RbAg2F3 (Immm) by HISS → theoretical band gap 2.92 eV
τ-MnAl by r2SCAN → lattice constant a 2.719 Å, lattice constant c 3.623 Å, density 5.080 g/cm³, mean distance to the nearest neighbour 2.641 Å [expt.: a = 2.773, c = 3.608 Å (powder, synchrotron X-ray diffraction); MnAl (τ (L1_0), P4/mmm): density 5.2 g/cm³]
antiperovskite Sr3SnO (Pm-3m) by HSE06 → theoretical band gap 0.18 eV
Ga2Al2AsP2Sb (Cmm2) by GFN1-xTB (tight binding) → bulk modulus 67 GPa
RhCu (P4mm) by r2SCAN → density of states within about 0.2 eV of the Fermi level 1.137 states/eV per atom, Drude plasma energy (mean over directions) 5.012 eV, Drude plasma energy (in the basal plane) 5.356 eV, Drude plasma energy (along c) 4.242 eV, resistivity times mean free path, ρλ (mean over directions) 7.451 10⁻¹⁶ Ω m², resistivity times mean free path, ρλ (in the basal plane) 6.345 10⁻¹⁶ Ω m²
rock-salt ZrC (Fm-3m), +2% uniaxial strain along [111] by HSEsol → density of states within about 0.2 eV of the Fermi level 0.106 states/eV per atom, energy relative to the unstrained cell 6.953 meV/atom, uniaxial stress, positive in tension 8.659 GPa
Ga2SbSe (P4/mmm) by MS-B86bl → theoretical band gap 0.00 eV
FeNbF6 (Fm-3m), ε_biax = -0.5% in the (001) plane by r2SCAN → spin polarisation near the Fermi level -100 %
BaGa2B2O7 (R32) by HSE06+BSE → binding energy of the lowest direct exciton 1.378 eV, energy of the lowest bright exciton 4.396 eV, refractive index at 589 nm with excitons 1.694
NbGa (Cmcm) by HSEsol → lowest optical phonon at the zone centre (negative if imaginary) 95.55 cm⁻¹
KLa2NbO6 (C2/m), ε_biax = +2% in the (001) plane, all other strains zero by PBEsol → energy relative to the unstrained cell 8.922 meV/atom, mean in-plane stress, positive in tension 4.354 GPa
CaRhN (P42/mmc) by HISS (remark: without LO-TO splitting) → highest zone-center phonon frequency 887 cm⁻¹
NiZnTe (P4/nmm) by r2SCAN → resistivity times mean free path, ρλ (along c) 49.30 10⁻¹⁶ Ω m²
tetragonal H4NI by r2SCAN+D3(BJ) → theoretical smallest direct gap 4.247 eV
Al5P3Bi2 (R3m), in the Al5P3Sb2 lattice by r2SCAN (remark: without LO-TO splitting) → highest zone-center phonon frequency 447 cm⁻¹
LiScSn2O6 (R3) by PBEsol → volume 11.5 Å³ per atom